TaSiC2 (P3m1) / DFT-PBE / lattice parameter a 3.220 Å / c-axis lattice parameter 5.556 Å / density ρ 7.757 g cm⁻³ / average nearest-neighbor distance 1.970 Å / minimum atomic pair distance r_min 1.937 Å
CaBe2Ge2 (P4/nmm) / DFT-PBEsol / lattice parameter a 3.997 Å / c-axis lattice parameter 9.804 Å / density ρ 4.312 g cm⁻³ / average nearest-neighbor distance 2.475 Å / minimum atomic pair distance r_min 2.277 Å; vs measured: a = 4.02, c = 9.92 Å (diffraction), density 4.21 g/cm³ (CaBe2Ge2 type, X-ray diffraction)
ordered MgGe0.5Si0.5N2 (Pc), carbon replacing nitrogen (site 2 of 4), sublattice concentration 1/16 / DFT-PBE / lattice parameter a 5.125 Å / lattice constant b 6.615 Å / c-axis lattice parameter 5.468 Å / average distance from the dopant site to its 4 nearest neighbors 2.061 Å / relative variation of the volume per atom 1.082 %
Au2CdInSn (P-6m2), silver replacing indium (site 2 of 2), doped with 16.7% silver / DFT-PBEsol / lattice parameter a 4.383 Å / c-axis lattice parameter 13.37 Å / average distance from the dopant site to its 6 nearest neighbors 2.909 Å / relative variation of the volume per atom -0.435 %
ordered NbAs0.5P0.5 (Imm2) / DFT (r2SCAN) / lattice parameter a 3.377 Å / lattice constant b 3.419 Å / c-axis lattice parameter 11.62 Å / density ρ 7.221 g cm⁻³ / average nearest-neighbor distance 2.563 Å / minimum atomic pair distance r_min 2.537 Å
Mg3CdZn2O6 (P1) / DFT-PBEsol / lattice parameter a 3.310 Å / lattice constant b 5.254 Å / c-axis lattice parameter 8.797 Å
Hf6TaC7 (C2/m), boron replacing carbon (site 3 of 4), doped with 7.14% boron / DFT-PBE / lattice parameter a 10.86 Å / lattice constant b 3.273 Å / c-axis lattice parameter 9.823 Å / average distance from the dopant site to its 6 nearest neighbors 2.350 Å / relative variation of the volume per atom 0.716 %
InAlNSb (R3m) / DFT (r2SCAN) / lattice parameter a 3.917 Å / c-axis lattice parameter 19.56 Å